Calculated properties

cubic AuGeLa2 in Fm-3m, cubic by mBEEF => volume 26.4 Å³ per atom
orthorhombic Cu3Mg5 in Cmmm, orthorhombic by HISS => volume 17.3 Å³ per atom
KTlSn2Br6 in R3 by MACE-MPA-0 (machine-learned potential) => volume 40.5 Å³ per atom
tetragonal Si4Ta3Te4Zr in I4mm, tetragonal by r2SCAN+D3(BJ) => volume 21.2 Å³ per atom
trigonal N4RuVZr2 in P3m1, trigonal by LDA => volume 10.3 Å³ per atom
tetragonal PbSnTe2 in P4/mmm, tetragonal by PET-MAD-S 1.6 (machine-learned potential) => volume 33.8 Å³ per atom
monoclinic ordered WSe0.5STe0.5 in Cm, monoclinic, -0.5% uniaxial strain parallel to [001] by r2SCAN+rVV10 => volume 20.7 Å³ per atom
Ga4AlP2Bi2Sb in Cm by PBEsol => volume 25.9 Å³ per atom
BaCu3O4 in Cmmm by MACE-MPA-0 (machine-learned potential) => volume 15.6 Å³ per atom [lab value: volume = 14.80 Å³/atom (diffraction)]
chalcopyrite AgAlS2 in I-42d by PBEsol+D3 => volume 20.4 Å³ per atom [lab value: volume = 20.80 Å³/atom (diffraction)]
trigonal Al2GaP3 in P3m1, trigonal, +2% uniaxial strain parallel to [0001] by PET-OMAD-S+D3(BJ) (machine-learned potential) => volume 20.0 Å³ per atom
monoclinic ordered VSeBr0.25Cl0.75 in Cm, monoclinic by r2SCAN+D3(BJ) => volume 21.9 Å³ per atom